Calculated properties

β-Sn<sub>3</sub>N<sub>4</sub> by PET-OMat-S (machine-learned potential) → compression modulus 110 GPa [measured: Sn3N4 (Fd-3m): bulk modulus = 158 GPa (powder, high-pressure X-ray diffraction in argon)]
wurtzite GaN, -1.2% equibiaxial strain in (11-20) by GFN1-xTB (tight binding) → strain energy 2.386 meV atom⁻¹, mean biaxial stress (tension positive) -2.487 GPa
Si<sub>2</sub>GeO<sub>6</sub> [C222], under biaxial strain of +3% in the (001) plane, other dimensions fixed by DFT (PBE) (remark: doubtful) → hole eff. mass (directional harmonic avg.) 2.977 mₑ, strain energy 18.89 meV atom⁻¹
CuZnAsBr, sheet by r2SCAN+D3(BJ) (remark: doubtful) → E<sub>vac</sub> − E<sub>F</sub> 5.2 eV
AsGa2BN4 [Pm] by optB88-vdW (remark: doubtful: it includes the strain energy of another functional's geometry) → E<sub>form</sub> -0.3 eV/atom
Ni<sub>3</sub>Fe [C2/m] by PET-OMat-S (machine-learned potential) → E<sub>form</sub> 0.0 eV/atom
Sr<sub>3</sub>V<sub>2</sub>O<sub>8</sub> [R-3m], under uniaxial strain of +2.4% in the [0001] direction by DFT (PBEsol) → electron band mass 2.02 mₑ
rutile MoO<sub>2</sub> by DFT (PBEsol) → magnetic moment 0.6 μB per atom
Ga<sub>3</sub>AlPAs<sub>3</sub> [Amm2] by GFN1-xTB (tight binding) → mean atomic volume 23 Å³/atom
Bi1 Ge1 Sb1 Te4, sheet by DFT (PBE) (remark: doubtful) → CBM depth below vacuum 4.3 eV
TmCo3Ge [P4/nmm] by DFT (PBE) → mean atomic volume 15 Å³/atom
In2AlSb3 [I-4m2] by DFT (PBE) → mean atomic volume 34 Å³/atom